[DFT (LDA)] CsCl-type AlCo (remark: without LO-TO splitting): highest zone-center phonon = 347 cm-1
[DFT-PBEsol] BInTi2 (space group P63/mmc) (remark: without LO-TO splitting): highest zone-center phonon = 604 cm-1
[DFT-PBEsol] Mo5Pt2Ta (space group P-4m2) (remark: without LO-TO splitting): highest zone-center phonon = 292 cm-1
[DFT-PBEsol] HfN3Zr2 (space group P-3m1) (remark: without LO-TO splitting): highest zone-center phonon = 528 cm-1
[DFT-PBEsol] RuCuAl2 (space group P4/mmm) (remark: without LO-TO splitting): highest zone-center phonon = 413 cm-1
[DFT-PBEsol] calcite-type BO3Sc (space group R-3c) (remark: without LO-TO splitting): highest zone-center phonon = 1216 cm-1
[PET-OMAD-S (machine-learned potential)] C2PtRb2 (space group P-3m1) (remark: without LO-TO splitting): highest zone-center phonon = 1784 cm-1 [lab value: highest zone-centre phonon 1833 cm⁻¹ (powder, Raman)]
[DFT-PBEsol] WPt2 (space group Immm) (remark: without LO-TO splitting): highest zone-center phonon = 190 cm-1
[DFT-PBEsol] tetragonal C2La (remark: without LO-TO splitting): highest zone-center phonon = 1650 cm-1
[DFT-PBEsol] D022 Al3Ta (space group I4/mmm), -2.4% (110) biaxial strain (remark: without LO-TO splitting): highest zone-center phonon = 405 cm-1
[PET-OMat-S (machine-learned potential)] hexagonal MoP, +1.5% (10-10) biaxial strain (remark: without LO-TO splitting): highest zone-center phonon = 389 cm-1 [lab value: unstrained MoP (P-6m2): highest zone-centre phonon 409 cm⁻¹ (single crystal, Raman at room temperature)]
[DFT-PBEsol] YPd2Sn (space group Fm-3m) (remark: without LO-TO splitting): highest zone-center phonon = 175 cm-1
[DFT-r2SCAN] CrB-type BNb (space group Cmcm) (remark: without LO-TO splitting): highest zone-center phonon = 604 cm-1
[RPBE] hexagonal diamond Si, applied [1-100]–[11-20] shear of +0.75% (remark: without LO-TO splitting): highest zone-center phonon = 495 cm-1 [lab value: unstrained Si (4-layer polytype, P63/mmc): highest zone-centre phonon 516 cm⁻¹ (powder, Raman at room temperature)]
[DFT (LDA)] zinc-blende SZn (space group F-43m) (remark: without LO-TO splitting): highest zone-center phonon = 295 cm-1 [lab value: highest zone-centre phonon 278 cm⁻¹ (at 16 K, by Raman scattering)]
[PET-MAD-S 1.6 (machine-learned potential)] NbRuPtAl (space group P4mm) (remark: without LO-TO splitting): highest zone-center phonon = 333 cm-1
[DFT-PBEsol] Na2Te (space group Fm-3m) (remark: without LO-TO splitting): highest zone-center phonon = 160 cm-1
[DFT-PBEsol] AlBN2 (space group R3m) (remark: without LO-TO splitting): highest zone-center phonon = 1022 cm-1
[DFT-PBEsol] Ga3LaRh (space group I4mm) (remark: without LO-TO splitting): highest zone-center phonon = 240 cm-1
[PET-MAD-S 1.6 (machine-learned potential)] Al2Ga2Sr (space group P-3m1) (remark: without LO-TO splitting): highest zone-center phonon = 263 cm-1
[DFT (LDA)] zinc-blende AlP, -1.6% (110) biaxial strain (remark: without LO-TO splitting): highest zone-center phonon = 459 cm-1 [lab value: unstrained AlP (F-43m): zone-centre TO phonon 438 cm⁻¹]
[MACE-MPA-0 (machine-learned potential)] AlGa2N4Sc (space group Cmmm) (remark: without LO-TO splitting): highest zone-center phonon = 616 cm-1
[MACE-MPA-0 (machine-learned potential)] rock-salt ScAs (space group Fm-3m), -1.2% biaxial strain in the (001) plane (remark: without LO-TO splitting): highest zone-center phonon = 240 cm-1
[DFT-r2SCAN] rock-salt LaS, -0.8% (001) biaxial strain (remark: without LO-TO splitting): highest zone-center phonon = 269 cm-1
[PET-OMAD-S+D3(BJ) (machine-learned potential)] AlAs2Ga2N (space group I-4m2) (remark: without LO-TO splitting): highest zone-center phonon = 465 cm-1
[PET-OMat-S (machine-learned potential)] CuRhTi2 (space group P4/mmm) (remark: without LO-TO splitting): highest zone-center phonon = 276 cm-1
[PET-OMat-S (machine-learned potential)] B2 ScCu (space group Pm-3m) (remark: without LO-TO splitting): highest zone-center phonon = 188 cm-1
[MACE-MPA-0 (machine-learned potential)] B32 GaLi, -2% (001) biaxial strain (remark: without LO-TO splitting): highest zone-center phonon = 344 cm-1
[PET-OMat-S (machine-learned potential)] ordered AlAs0.5Sb0.5 (space group P-4m2), -2% (001) biaxial strain (remark: without LO-TO splitting): highest zone-center phonon = 359 cm-1
[DFT-PBEsol] Mo2N3Ta (space group P-62m) (remark: without LO-TO splitting): highest zone-center phonon = 603 cm-1
[DFT-PBEsol] zinc-blende HgTe, under an applied pressure of 2 GPa (remark: without LO-TO splitting): highest zone-center phonon = 121 cm-1 [lab value: HgTe (zinc blende, F-43m): highest zone-centre phonon 116 cm⁻¹ (film, 1.5 K, resonant Raman scattering)]
[DFT-PBEsol] ordered Mg0.5Zn0.5O (space group P-6m2), +2% (0001) biaxial strain (remark: without LO-TO splitting): highest zone-center phonon = 509 cm-1